We ran SCAN on B2 TiRu in Pm-3m and found that its formation energy per atom is -0.93 eV/atom. Experiment gives TiRu (Pm-3m) a formation enthalpy of -154 kJ/mol (by calorimetry). When cubic Laves phase Co2Hf is calculated with r2SCAN+D3, the magnetic moment is 0.67 Bohr magnetons per atom. When X2-Y2SiO5 (on the r2SCAN structure) is calculated with PBEsol (remark: on the structure from r²SCAN), the high-frequency dielectric constant is 3.55. When it is measured, the electronic permittivity is 3.11 (least principal value, infrared generalized ellipsometry). When Ag2Y in I4/mmm, No. 139 is calculated with r²SCAN, the lattice parameter a is 3.715 Å and the c lattice constant is 9.226 Å. Experiment gives Ag2Y (I4/mmm) a = 3.701, c = 9.201 Å (MoSi2 type). When olivine-type ZnTm2S4 is calculated with r²SCAN, the lattice parameter a is 13.309 Å, the lattice parameter b is 7.743 Å and the c lattice constant is 6.256 Å. In the lab, ZnTm2S4 (Pnma) shows a = 13.308, b = 7.769, c = 6.285 Å (diffraction, on the paper's own axes). We ran G₀W₀@r2SCAN on BaPdI4O12 in P1, No. 1 (on the r2SCAN structure) and found that its calculated Eg^dir is 4.15 eV. When it is measured, the band gap is 1.97 eV (UV-vis diffuse reflectance). When chalcopyrite AlCuSe2 is calculated with HSEsol, the mean atomic volume is 21.3 Å³/atom. As measured, it has a volume of 21.54 Å³/atom (diffraction). When pyrite-type SiP2 in Pa-3 is calculated with PBE, the mean atomic volume is 15.8 Å³/atom. In experiments on it, the volume is 15.36 Å³/atom (diffraction). When Co3V in P63/mmc, No. 194 is calculated with r2SCAN0, the lattice parameter a is 5.233 Å and the c lattice constant is 12.946 Å. Experiment gives it a = 5.032, c = 12.27 Å (diffraction). When skutterudite CoSb3 is calculated with revPBE (remark: without LO-TO splitting), the maximum zone-center phonon frequency (no LO-TO splitting) is 252 1/cm. When it is measured, the highest zone-centre phonon is 275 cm⁻¹ (skutterudite, infrared-active Fu mode, far-infrared reflection). When diamond cubic Sn is calculated with r2SCAN0, the lattice parameter a is 6.504 Å. When it is measured, a = 6.489 Å (α, diamond, below 13 C). We ran revPBE on Li2GeO3 in Cmc21 and found that its mean atomic volume is 11.4 Å³/atom. As measured, it has a volume of 10.66 Å³/atom (diffraction). We ran PBE0 on PbB4O7 in Pmn21, No. 31 and found that its formation energy per atom is -2.33 eV/atom. Measurements on it find a formation enthalpy of -2.468 eV/atom (298 K). When MnBi2Te4 in R-3m, No. 166 is calculated with HSE06+D3 (remark: D3 may have made this false), the calculated electronic band gap is 0.85 eV. Experimentally, it has a band gap of 0.17 eV (single crystal, 30 K, infrared interband onset). We ran BLYP on Cr2ZnO4 in Fd-3m, No. 227 and found that its polycrystalline shear modulus G is 70.0 GPa, its polycrystalline Young's modulus E is 184 GPa, its isotropic Poisson ratio ν is 0.315, its C11 is 244 GPa, its C12 is 127 GPa and its C13 is 127 GPa. When C15 Rh2La is calculated with BEEF-vdW, with its ensemble's spread, the formation energy per atom is -0.72 eV/atom. When Cu2CaBa2Tl2O8 in I4/mmm, No. 139 is calculated with PBEsol, the magnetic moment is 0.00 Bohr magnetons per atom. When gamma-TiAl in P4/mmm is calculated with r2SCANh, the spin moment at the Ti site is 1.01 μ_B. We ran MS2 on CaGeO3 perovskite in Pnma, No. 62 and found that its mean atomic volume is 10.3 Å³/atom. When it is measured, the volume is 10.32 Å³/atom (diffraction). We ran r2SCAN0 on zircon-type ScPO4 (remark: the highest polar mode's) and found that its ωTO(Γ) is 1117 1/cm. When beta-K2SO4-type Tl2SeO4 is calculated with MS2 (remark: it relaxed far from the starting structure), the incompressibility is 28 GPa. When NiNb2O6 in Pbcn is calculated with B3LYP, the spin moment at the Ni site is 1.70 μ_B. We ran rev-vdW-DF2 on CrB-type ScSi and found that its lattice parameter a is 3.973 Å, its lattice parameter b is 9.865 Å and its c lattice constant is 3.657 Å. Experiment gives it a = 3.988, b = 9.882, c = 3.659 Å (powder, experimental cell quoted from ICSD 42946, on the paper's own axes). We ran PBE on Cd2EuP2 in P-3m1, No. 164 and found that its mean atomic volume is 23.3 Å³/atom. When CoSn-type PbRh is calculated with rev-vdW-DF2, the lattice parameter a is 5.717 Å and the c lattice constant is 4.488 Å. Experimentally, it has a = 5.678, c = 4.428 Å (CoSn type, X-ray diffraction). When CrB-type NiZr is calculated with optB86b-vdW, the lattice parameter a is 3.283 Å, the lattice parameter b is 9.921 Å and the c lattice constant is 4.037 Å. Measurements on NiZr (Cmcm) find a = 3.268, b = 9.937, c = 4.101 Å (diffraction, on the paper's own axes). We ran r2SCANh on B3 BeTe and found that its lattice parameter a is 5.648 Å. When it is measured, a = 5.63 Å (zincblende). We ran r²SCAN on perovskite RbMnF3 in Pm-3m and found that its lattice parameter a is 4.234 Å. When it is measured, a = 4.25 Å. We ran r2SCAN+D3 on inverse Heusler CoFe2Si and found that its lattice parameter a is 5.540 Å. Experiment gives CoFe2Si (F-43m) a = 5.64 Å (polycrystal, 295 K, powder X-ray diffraction). When α-BeSO4 is calculated with r2SCANh, the formation energy per atom is -2.00 eV/atom. As measured, it has a formation enthalpy of -288.05 kcal/mol (α, 298 K). We ran r2SCAN+rVV10 on chalcopyrite ZnGeAs2 and found that its longitudinal sound velocity is 4.95 km s⁻¹, its transverse speed of sound is 2.87 km s⁻¹ and its T_Debye is 334 K. In experiments on it, the transverse speed of sound is 2.73 km/s and the Debye temperature is 263 K (from elastic constants). When ZnY2BaO5 in Pnma, No. 62 is calculated with LDA, the mean atomic volume is 13.1 Å³/atom. Experimentally, ZnY2BaO5 (Pnma) has a volume of 13.81 Å³/atom (diffraction).